Calculated properties

barium silicide BaSi₂ (P6/mmm) by MACE-MPA-0 (machine-learned potential) => volume 25.7 Å³/atom; vs experiment: volume = 26.87 Å³/atom (diffraction)
Sr₅Se₄Te (100) surface (I4/m), 19.9 Å thick layer by HSE06 => surface energy 0.50 J/m2
intermetallic La₆Hf₂Sc (Immm) by MS0 => formation energy 0.15 eV/atom
Co2PtCu2 (Immm), (110) surface, 4.2 Å film by PBEsol => surface energy 1.91 J/m2
CoS₂Cl₂ (001) surface (C2/m), 7.0 Å thick layer by PBEsol => surface energy 0.36 J/m2
silver rhodium bromide Ag₂RhBr₆ (P3̄1m), two-dimensional structure, 2 layers thick by rVV10 => calculated band gap 0.00 eV
CaTaNO2 (I4/mcm), Nb substituting for Ta, 1 in 8 by r2SCAN => lattice constant a 5.460 Å, lattice constant c 8.149 Å, mean distance from the doped site to its 6 nearest neighbours 2.024 Å, change in volume per atom 0.056 %
molybdenum tungsten nickel phosphide Mo₂WNi₃P₃ (Amm2) by r2SCAN => density 9.802 g/cm³, mean distance to the nearest neighbour 2.291 Å, lattice constant a 3.744 Å, lattice constant b 10.02 Å, lattice constant c 5.822 Å, mean distance from W to its 15 nearest neighbours 2.758 Å
Zr2S3 (R-3), Hf substituting for Zr (site 2 of 3), 1 in 16 by r²SCAN+SOC => substitution energy 0.23 eV
pyrite LiO₂ by HISS => density of states within about 0.4 eV of the Fermi level 0.945 states/eV per atom
NpCuPO (P4/nmm), (100) surface, 5.6 Å film by PBEsol => density of states within about 0.2 eV of the Fermi level 1.693 states/eV per atom, spin polarisation near the Fermi level 84.96 %, largest spin moment on one atom 2.819 μB
KC₂N₅H₄O₆ (P1), two-dimensional structure, 2 layers thick by SevenNet-l3i5+D3(BJ) (machine-learned potential) => cleavage energy 0.49 J/m2